Calculated properties

According to r2SCAN, Ba3Sr2Nb4O15 [P3m1] has a volume of 14.0 Å³/atom.
According to PBEsol, ordered Ta₀.₅Nb₁.₅NiSi₂ [No. 8] has a volume of 13.9 Å³/atom.
According to PET-MAD-S 1.6 (machine-learned potential), ordered LiSi₀.₅Ge₁.₅As₃ [No. 1] has a volume of 22.7 Å³/atom.
According to r2SCAN, TaPt₂ [No. 139] has a volume of 16.2 Å³/atom. Measurements on TaPt2 (Cmcm) find a volume of 15.90 Å³/atom (diffraction).